Simulation summary

| Compound | Space group | System | Theory | Result | experimental value |
|---|---|---|---|---|---|
| big-cube NiZr$_{2}$ | - | - | r²SCAN | shear modulus 28 GPa; Young's modulus 78 GPa | NiZr2 (I4/mcm): Young's modulus 76.82 GPa (polycrystal, film, nanoindentation) |
| orthorhombic CuBaCsO$_{2}$ | No. 62 | temperature: 300 | Boltzmann equation in PET-MAD, on a structure that the potential relaxed and DFT didn't | share of the lattice thermal conductivity that is tunnelling between modes at 300 K by the Boltzmann equation in a learned potential 11.46 %; share of the heat-carrying phonons' scattering that is by four-phonon collisions at 300 K by the Boltzmann equation in a learned potential 9.2 %; free path beyond which half of the heat is carried at 300 K by the Boltzmann equation in a learned potential 19.1 nm; lattice thermal conductivity along a at 300 K by the Boltzmann equation in a learned potential 1.60 W/(m K); lattice thermal conductivity along b at 300 K by the Boltzmann equation in a learned potential 2.05 W/(m K); lattice thermal conductivity along c at 300 K by the Boltzmann equation in a learned potential 1.84 W/(m K) | - |